Computed values

compound	space group	system	lab value	functional	remark	result
rutile tin(IV) oxide	#136	-	electron mass = 0.3 m_e (density-of-states)	LDA (VWN)	-	electron effective mass m* 0.18 m_e
tetragonal silicon(IV) sulfide	#122	biaxially strained by -3% in the (001) plane	unstrained SiS2 (I-42d): a = 5.42, c = 8.718 Å (diffraction); unstrained SiS2 (orthorhombic, Ibam): density = 2.02 g/cm³	PBEsol	-	unit-cell parameter a 5.334 angstrom; lattice constant c 8.900 angstrom; calculated density 2.418 g/cm³; mean NN distance 2.139 angstrom; minimum first-shell coordination distance d_min of Si 2.139 angstrom; d_max from Si to its first coordination shell 2.139 angstrom
Al2S3	Cc	-	-	PBE	-	atomic volume 22.5 Å³/atom
Cu3Au-type Pt3Zn	-	-	-	PBEsol	without LO-TO splitting	highest phonon wavenumber at q = 0 (without LO–TO splitting) 199 1/cm
CaCd2P2	#164	using the CaZn2P2 cell parameters	-	revPBE	-	hole eff. mass (directional harmonic avg.) 0.221 m_e
Be2MgN2	#164	external pressure of 3 GPa	Be2MgN2 (P-3m1) at ambient pressure: a = 2.955, c = 5.088 Å (diffraction)	PBEsol	-	unit-cell parameter a 2.925 angstrom; lattice constant c 5.039 angstrom; calculated density 3.128 g/cm³; mean NN distance 1.842 angstrom; minimum first-shell coordination distance d_min of Mg 2.190 angstrom; d_max from Mg to its first coordination shell 2.190 angstrom
InTe (indium(II) telluride)	#225	-	volume = 29.22 Å³/atom (diffraction)	AM05	-	atomic volume 29.7 Å³/atom
cubic rhenium(VI) oxide	-	under biaxial strain of -3% in the (111) plane, other dimensions fixed	-	AM05	-	average band velocity magnitude at EF 9.432 10⁵ m/s; strain-induced change in total energy 45.16 meV per atom; mean in-plane stress σ∥ (positive = tensile) -19.27 GPa
B3 beryllium telluride	-	external pressure of 4 GPa	-	PBEsol	-	atomic volume 20.8 Å³/atom
HfSiC2	R3m	+1% biaxial strain in the (0001) plane	-	PBE	-	calculated direct gap Eg,dir 1.288 eV
rock-salt scandium monoarsenide	-	-	-	PBE	-	electronic density of states near the Fermi level (within about 0.2 eV) 0.136 states/eV per atom; orientationally averaged unscreened plasma frequency 2.913 eV; product of resistivity and electron mean free path, averaged over directions 41.42 10⁻¹⁶ Ω m²
cubic boron monophosphide	-	external pressure of 8 GPa	BP (zincblende, F-43m) at ambient pressure: electron mass = 0.67 m_e (300 K)	PBE+D4	-	electron effective mass m* 0.30 m_e
C4Hf3Nb	#221	-	-	PET-OMAD-S (machine-learned potential)	-	isotropic shear modulus μ (Hill approximation) 164.8 GPa; Hill-averaged Young's modulus 404.7 GPa; highest Γ-point phonon frequency of the simulation cell 580.8 1/cm; enthalpy of mixing ΔH_mix from the Fm-3m end members HfC and NbC -27.52 meV per atom; νH 0.228; polycrystalline longitudinal sound velocity 6.292 km s⁻¹
InAl3As4	P-43m	-	-	PBEsol	-	isotropic shear modulus μ (Hill approximation) 35.50 GPa; Hill-averaged Young's modulus 90.71 GPa; elastic stiffness constant C11 99.84 GPa; elastic stiffness constant C12 52.04 GPa; elastic stiffness constant C44 46.28 GPa
N2NaTa	#166	biaxially strained by -2.4% in the (11-20) plane	-	PBE	-	hole eff. mass (directional harmonic avg.) 0.348 m_e; strain-induced change in total energy 15.08 meV per atom; mean in-plane stress σ∥ (positive = tensile) -8.475 GPa
ZnO (zinc monoxide)	-	external pressure of 5 GPa	ZnO (wurtzite, P63mc) at ambient pressure: hole mass = 0.59 m_e (single value)	r2SCAN	-	hole eff. mass (directional harmonic avg.) 0.570 m_e